rigid-ion Morse (force field) predicts that GeSi2O6 (No. 5) has an average volume per atom of 14 Å³ per atom. PBE+U predicts that Ir3MnO4F6 (No. 225) has an average volume per atom of 11 Å³ per atom. PBE gives ordered CrAs0.5P3.5 (No. 9) an average volume per atom of 16 Å³ per atom. As measured, ZrVSi (P4/nmm) has a volume of 16.41 Å³/atom (diffraction). PET-OMAD-S (machine-learned potential) predicts that ZrVSi (P4/nmm) has an average volume per atom of 16 Å³ per atom. PBEsol predicts that Co6WNb (No. 187) (remark: doubtful) has an average volume per atom of 11 Å³ per atom. PBEsol gives Zn2Hg2Se3Te (Pm) an average volume per atom of 27 Å³ per atom. As measured, SiC (P3m1) has a volume of 10.34 Å³/atom (diffraction). GFN1-xTB (tight binding) predicts that 19H-SiC (P3m1) has an average volume per atom of 11 Å³ per atom. PBEsol predicts that ordered VSn0.5Ge0.5 (No. 47) (at 4 gigapascals) has an average volume per atom of 15 Å³ per atom. rigid-ion Morse (force field) gives SnTiBa2O6 (No. 25) (-0.8% [001] uniaxial strain) (remark: doubtful) an average volume per atom of 13 Å³ per atom. PBE gives ordered Pb3P0.5As1.5 (No. 166) (biaxially strained by +1.5% in the (0001) plane) an average volume per atom of 34 Å³ per atom. r2SCAN predicts that AlLaSi (No. 109) (biaxially strained by +2% in the (001) plane) has an average volume per atom of 24 Å³ per atom. PBEsol gives IrSrBaO4 (No. 107) (biaxially strained by +1.6% in the (001) plane) an average volume per atom of 15 Å³ per atom. PBEsol gives Zn3Mg4O7 (No. 160) an average volume per atom of 10 Å³ per atom. PBE predicts that ordered BeTe0.5Se0.5 (No. 115) has an average volume per atom of 20 Å³ per atom. PET-OMAD-S (machine-learned potential) gives SnTiSr2O6 (No. 123) an average volume per atom of 13 Å³ per atom. PBEsol gives ordered Mg0.5Zn0.5O (No. 8) (at 6 gigapascals) an average volume per atom of 11 Å³ per atom. LDA gives ordered Ge0.1Si0.9 (No. 160) an average volume per atom of 20 Å³ per atom. PET-OMat-S+D3(BJ) (machine-learned potential) gives PtHfSe4 (No. 10) (biaxially strained by -1.5% in the (100) plane) an average volume per atom of 22 Å³ per atom. PET-OMat-S+D3(BJ) (machine-learned potential) gives InAlSc2N4 (No. 25) an average volume per atom of 11 Å³ per atom. PET-MAD-S 1.6+D3(BJ) (machine-learned potential) predicts that NaK2AsCl6 (No. 225) (at 2 gigapascals) has an average volume per atom of 25 Å³ per atom. SCAN gives Sn2Si2CGe3 (R3m) (at 3 GPa) an average volume per atom of 21 Å³ per atom. r2SCAN predicts that RuTiSr2O6 (No. 87) has an average volume per atom of 12 Å³ per atom. In the lab, Co (Fm-3m) shows a volume of 11.13 Å³/atom (diffraction). r2SCAN predicts that cobalt metal (Co) (No. 225) has an average volume per atom of 11 Å³ per atom. SevenNet-l3i5 (machine-learned potential) predicts that Sn3TiO6 (No. 123) has an average volume per atom of 13 Å³ per atom. PBEsol gives WSiC2 (Cm) (-2.4% biaxial strain in the (001) plane) an average volume per atom of 11 Å³ per atom. MACE-MPA-0+D3(BJ) (machine-learned potential) predicts that BiSb3SeTe5 (No. 160) has an average volume per atom of 31 Å³ per atom. EAM (force field) predicts that TaMoCo3Ni3 (Pm) has an average volume per atom of 12 Å³ per atom. Measurements on Fe (Im-3m) find a volume of 11.64 Å³/atom (10 K, diffraction). LDA gives elemental iron (Fe) (No. 229) an average volume per atom of 10 Å³ per atom. PBE+U gives CrK2CsO3 (No. 63) an average volume per atom of 21 Å³ per atom. PBE gives ordered Ga0.8Al0.2As (No. 160) an average volume per atom of 24 Å³ per atom. PBE gives Ni7Ho3C2 (No. 166) an average volume per atom of 13 Å³ per atom. SevenNet-0 (machine-learned potential) gives BaSrRu2O6 (Imm2) (+1.5% uniaxial strain along [010]) an average volume per atom of 13 Å³ per atom.